Computed values

triclinic CuSO4·5H2O in P-1, No. 2 was studied in r2SCAN0, where its volume equals 8.4 Å³/atom. As measured, it has a volume of 8.72 Å³/atom (diffraction). Within r²SCAN, CdIn2S4 in Fd-3m is found to have a volume of 23.2 Å³/atom. As measured, it has a volume of 22.48 Å³/atom (diffraction). AlB2-type lutetium diboride was studied in r2SCANh, where its volume equals 11.2 Å³/atom. Measurements on LuB2 (P6/mmm) find a volume of 11.26 Å³/atom (diffraction). TlCuSe2 in I-42d was studied in revPBE+D3, where its volume equals 25.3 Å³/atom. Experimentally, it has a volume of 24.81 Å³/atom (diffraction).